First-principles data

Compound; Space group; Case; Method; Remark; Result; experimental value
Fr2BaSrF6; Fm-3m; +2% equibiaxial strain in (111), other strain components zero; HSE06; without LO-TO splitting; highest-frequency Γ mode without LO–TO splitting 390 cm^-1; -
YPd2Al3; P6/mmm; -; PBEsol; -; ΔH_f -0.87 eV/atom; -
BaSrCdB2O6; Cm; -; PBEsol; -; K_0 92 GPa; -
Pt3Ni2; C2/m; -; HISS; -; "DOS near E_F (about ±0.2 eV) 0.290 states/eV per atom; degree of spin polarisation around E_F -8.91 %; maximum local spin moment 1.436 Bohr magnetons"; -
Nb4Co3Ir5; P2/m; -; PET-OMat-S (machine-learned potential); -; ΔH_f -0.29 eV/atom; -
TaAu; Cmcm; -; HSE06; -; volume per atom 17.4 Å³ per atom; -
Mg2HfZrPt4; P4/mmm; -; LDA; -; DOS near E_F (about ±0.2 eV) 0.493 states/eV per atom; -
trirutile zinc tantalate; -; -; r2SCAN; -; hole effective mass (harmonic mean over directions) 1.887 m₀; -
ZrPtCuAl; F-43m; -; SOGGA11; -; lowest zone-center optical phonon frequency (negative if imaginary) 76.39 cm^-1; -
EuFeGe3; I4mm; -; HSE06; doubtful; volume per atom 19.9 Å³ per atom; -
LaZnAuAg; R3m; -; r2SCAN; -; "crystallographic density D_x 9.441 g/cm³; average distance from each atom to its closest neighbor 2.831 Å; lattice parameter along the a axis 4.627 Å; cell length c 14.49 Å; average distance from the Zn site to its 10 nearest neighbors 2.975 Å"; -
Mo2PtNi; Cmmm; -; PBEsol; -; K_0 282 GPa; -
Mg3Sc4Ta; P4/mmm; -; MS-B86bl; -; ΔH_f 0.04 eV/atom; -
CaZrGeO5; C2/c; -0.8% biaxial strain parallel to (001); r²SCAN+SOC; -; volume per atom 13.3 Å³ per atom; -
LuScSe2; P4/mmm; -; r2SCAN; -; "ab-plane ρ × λ 9.717 10⁻¹⁶ Ω m²; ρλ product along [001] 9.826 10⁻¹⁶ Ω m²"; -
RbNa4CuO2Se; P4/mmm; -; HSE06; -; calculated electronic band gap 2.58 eV; -
ZrSe3 (zirconium triselenide); P21/m; +1% strain applied along the [010] axis; HSE06+D3(BJ); -; volume per atom 22.6 Å³ per atom; unstrained ZrSe3 (P21/m): volume = 23.89 Å³/atom (diffraction)
TaAu5; Cmmm; -; PBEsol; -; ΔH_f 0.04 eV/atom; -
AgBTeSe; I212121; -; HSE06; -; calculated electronic band gap 1.88 eV; -
Li2SnF6; P-31m; -; sX-LDA; -; calculated electronic band gap 8.63 eV; -
PtN2 (platinum dinitride); Pa-3; +1.6% biaxial strain parallel to (001); PBEsol; -; static dielectric constant κ 21.7; -
NbWRu6Si4; I4/mmm; at 6 GPa; HSE06; -; volume per atom 12.8 Å³ per atom; -
HfTeH2; R3m; -; TM; -; electron effective mass 0.28 m₀; -
Cs2MgI3Cl; Immm; -; r2SCAN; doubtful; hole effective mass (harmonic mean over directions) 4.234 m₀; -
beta-cristobalite SiO2; I-42d; +1.6% biaxial strain in the (001) plane, other dimensions held; PBEsol; -; "energy relative to the unstrained structure 0.894 meV atom⁻¹; average in-plane stress (tensile positive) 0.735 GPa"; -
ordered Sn0.25Ge1.75C; C2; -; r2SCAN; -; "crystallographic density D_x 5.924 g/cm³; average distance from each atom to its closest neighbor 2.090 Å; lattice parameter along the a axis 4.851 Å; b-axis length 16.11 Å; cell length c 4.852 Å; conventional unit cell angle β 93.38 °"; -
ordered Ge0.625Si0.375; P-43m; -; PBEsol; without LO-TO splitting; highest-frequency Γ mode without LO–TO splitting 400 cm^-1; -
InGaTe3; Cmc21; -; PBEsol+D3; -; calculated electronic band gap 0.44 eV; -
Sc6Sn2N; Fm-3m; -; HSE12; -; lowest zone-center optical phonon frequency (negative if imaginary) 106.5 cm^-1; -
Ba2AlTe4; P21/m; -; PBEsol; -; ΔH_f -1.19 eV/atom; -
NbIrCo2; P4/mmm; +0.8% biaxial strain parallel to (110); r²SCAN+rVV10; -; "DOS near E_F (about ±0.2 eV) 0.667 states/eV per atom; ⟨v_F⟩ 3.484 10⁵ m/s; energy relative to the unstrained structure 2.851 meV atom⁻¹; average in-plane stress (tensile positive) 4.472 GPa"; -
NbCuNi6; Cmmm; -3% equibiaxial strain in (001), other strain components zero; PBEsol; without LO-TO splitting; highest-frequency Γ mode without LO–TO splitting 327 cm^-1; -